First-principles data

At the DFT (PBE) level, a nanosheet of PdPtS₂Se₂ shows a calculated E_gap of 1.26 eV.

At the hybrid DFT (HSE06) level, a sheet of GeSSe (space group P3m1) (3 layers) (remark: doubtful: the step to a band edge, which was taken from another method's bands, may not hold here) shows a calculated E_gap of 0.44 eV.

At the DFT-LDA level, ordered Hf₀.₅Zr₀.₅Br₄ (space group No. 3) shows a calculated E_gap of 2.66 eV.

At the DFT-LDA level, ordered In₀.₅Ga₀.₅S (space group No. 160) shows a calculated E_gap of 0.58 eV.

Measurements on bulk CSi (phase not stated) find a band gap of 2.99 eV (indirect). According to DFT (PBE), CSi(11-20) surface (space group No. 166) (film thickness 10.8 Å) has a calculated E_gap of 0.00 eV.

According to HSE06@PBE, Se₂SnSr(11-20) surface (space group No. 166) (film thickness 4.4 Å) has a calculated E_gap of 2.69 eV.

According to PBE+rVV10L, a (001)-oriented slab of Si₂Ti (≈7 Å thick, Si → Al substitution at the outermost Si sites) has a calculated E_gap of 0.00 eV.

Experimentally, GeI2 (P-3m1) has a band gap of 2.59 eV (optical measurement). According to PBE0@PBE, 1T-GeI₂ has a calculated E_gap of 3.28 eV.

According to r2SCAN+rVV10, the (11-20) surface of CsBiF6 (space group R-3) (4.1 Å film) has a calculated E_gap of 3.65 eV.

According to HSE06@PBE, ordered LiTa₀.₅Nb₀.₅O₃ (space group No. 146) has a calculated E_gap of 5.46 eV.

According to DFT (PBEsol), ordered InP₀.₅As₀.₂₅Sb₀.₂₅(010) surface (space group No. 8) (film thickness 6.4 Å) has a calculated E_gap of 0.36 eV.

At the HSEsol level, ordered Sn₀.₅Si₀.₅O₂ (space group No. 5) shows a calculated E_gap of 4.21 eV.

According to DFT (r2SCAN), ordered Sc₀.₅Al₀.₅N (space group No. 123) has a calculated E_gap of 1.11 eV.

At the PW91 level, ordered Hf₀.₅Zr₀.₅ (space group No. 187) shows a calculated E_gap of 0.00 eV.

At the GW (G0W0 from PBE) level, ordered LiBr₀.₂₅Cl₀.₇₅ (space group No. 221) shows a calculated E_gap of 8.26 eV.

According to WC, Ca₂O₆SnTi (space group No. 87) has a calculated E_gap of 2.95 eV.